Simulation summary

1. In6As5N (space group #157): r²SCAN formation energy -0.3 eV per atom
2. Pt3Ag2Cu7 (space group #115): r²SCAN (remark: doubtful: it includes the strain energy of another functional's geometry) formation energy -0.1 eV per atom
3. hexagonal MoSi2: PET-OMat-S (machine-learned potential) formation energy -0.4 eV per atom; vs lab value: MoSi2 (I4/mmm): formation enthalpy -132 kJ/mol (298 K, Knudsen effusion)
4. SrVAs2 (space group #139): GGA-PBE (remark: doubtful: it includes the strain energy of another functional's geometry) formation energy -0.7 eV per atom
5. ordered Ta0.5Nb0.5N (space group #51): r²SCAN formation energy -1.3 eV per atom
6. NaNbO2S (space group #123): GGA-PBE formation energy -2.0 eV per atom
7. PbGe2SiTe5 (space group P3m1): LDA (remark: doubtful: it includes the strain energy of another functional's geometry) formation energy 0.0 eV per atom
8. HfSi2C3 (space group #156): SevenNet-l3i5 (machine-learned potential) formation energy 0.2 eV per atom
9. RbYCdN2 (space group #115): TPSS (remark: doubtful: it includes the strain energy of another functional's geometry) formation energy -0.3 eV per atom
10. ordered Sc0.5Ga0.5N (space group #166): revPBE formation energy -1.0 eV per atom
11. Hf2NiCu (space group #38): GGA-PBE (remark: doubtful: it includes the strain energy of another functional's geometry) formation energy -0.3 eV per atom
12. Si5C3 (space group #215): GGA-PBEsol formation energy 0.2 eV per atom
13. SnGeSi2O8 (space group #6): revPBE+D3(BJ) (remark: doubtful: it includes the strain energy of another functional's geometry) formation energy -2.0 eV per atom
14. Ti3C2Si MAX phase: GGA-PBE formation energy -0.9 eV per atom
15. ordered Ba0.75Ca0.25 (space group #194): LDA (remark: doubtful: it includes the strain energy of another functional's geometry) formation energy 0.1 eV per atom
16. Hf4Al3C6 (space group #194): MACE-MPA-0 (machine-learned potential) formation energy -0.7 eV per atom